- VScSi2S2 in P4mm, tetragonal: GGA-PBE density of electronic states g(E) within roughly 0.2 eV on either side of the Fermi level 0.477 states/eV per atom
- Al5N3As2 in I-4m2, tetragonal: optB88-vdW (remark: doubtful: it includes the strain energy of another functional's geometry) E_form -0.92 eV atom⁻¹
- CoNi2GeAl2 in P4mm, +1.2% uniaxial strain along [110]: GGA-PBE total magnetic moment per atom 0.10 μB/atom
- Ti2ZrBa3O9 in P4mm, tetragonal, ε_[100] = +2.4%, uniaxial: GGA-PBEsol c-axis length 12.04 Å, volumetric mass density 6.120 g/cm^3, average nearest-neighbour interatomic distance 2.150 Å, minimum first-shell distance around Ti 1.884 Å, longest Ti–X distance (X = first-shell neighbor) 2.076 Å, mean lateral strain ε_lat -0.628 %
- CdFe2O4 (cadmium iron oxide) in I41/amd, tetragonal, (001) in-plane biaxial strain of -2%: GGA-PBEsol total magnetic moment per atom 0.00 μB/atom
- ordered Mg0.75Cd0.125Zn0.125O in Cmmm, orthorhombic: r²SCAN (remark: doubtful) direction-averaged hole mass m_h (harmonic mean) 0.711 m0
- ZnAl2 in P-3m1, -2% biaxial strain in the (0001) plane: GGA-PBE a 2.769 Å, average nearest-neighbour interatomic distance 2.769 Å, minimum first-shell distance around Zn 2.769 Å
- cubic NaTaO3 in Pm-3m, +3% biaxial strain in the (001) plane, other dimensions held: LDA (remark: doubtful) electron effective mass 0.40 m0
- Ge2VO4 in P42/mbc: PBE+U E_form -1.96 eV atom⁻¹
- ReW2NbS8 in Pmm2, orthorhombic, (010) in-plane biaxial strain of -0.8%: r2SCAN+D3(BJ) density of electronic states g(E) within roughly 0.4 eV on either side of the Fermi level 0.341 states/eV per atom, energy relative to the unstrained structure 2.204 meV per atom, average in-plane stress (tensile positive) -2.187 GPa
- ordered Sc0.5Al0.5N in Imma, orthorhombic: LDA (remark: doubtful: it includes the strain energy of another functional's geometry) ΔE relative to the P4/mmm configuration -54.39 meV per atom
- PbCNi3 in Pm-3m: PBE+SOC calculated E_g 0.00 eV
- ReC2 in P63/mmc, hexagonal: PW91 E_form 1.31 eV atom⁻¹
- V2SnSiH2 in Pmm2, on the lattice of V2SnGeH2: r²SCAN density of electronic states g(E) within roughly 0.2 eV on either side of the Fermi level 0.458 states/eV per atom
- cubic BaTiO3 in Pm-3m, +2% biaxial strain in the (001) plane: GGA-PBE electron effective mass 0.64 m0; vs experiment: BaTiO3 (P4mm): electron mass = 6.5 m_e (n-type)
- Cs2TeI6 in Fm-3m: GGA-PBEsol (remark: without LO-TO splitting) highest phonon wavenumber at q = 0 (without LO–TO splitting) 162 cm^-1
- SnS2, sheet: PBEsol+D3(BJ) lowest zone-centre optic mode frequency (negative when imaginary) 200.2 cm^-1
- WVC in Pmn21, orthorhombic, ε_[100] = +1.6%, uniaxial: r²SCAN calculated E_g 0.00 eV
- Cu5YBa2S6 in C2/m, monoclinic: MACE-MPA-0 (machine-learned potential) atomic volume 20.7 Å^3/atom
- SbGaAs2 in P-4m2, tetragonal: PET-OMat-S (machine-learned potential) (remark: without LO-TO splitting) highest phonon wavenumber at q = 0 (without LO–TO splitting) 197 cm^-1
- bcc elemental potassium: GGA-PBEsol (remark: doubtful) atomic volume 70.7 Å^3/atom; vs experiment: volume = 71.77 Å³/atom (66 K, diffraction)
- YGaBN3 in Cmcm, orthorhombic: rev-vdW-DF2 E_form -0.65 eV atom⁻¹
- GeHf3O8 in Cmmm: WC calculated E_g 2.32 eV
- galena (PbS) in Fm-3m, started as rocksalt: LDA compression modulus 65 GPa; vs experiment: bulk modulus = 52 GPa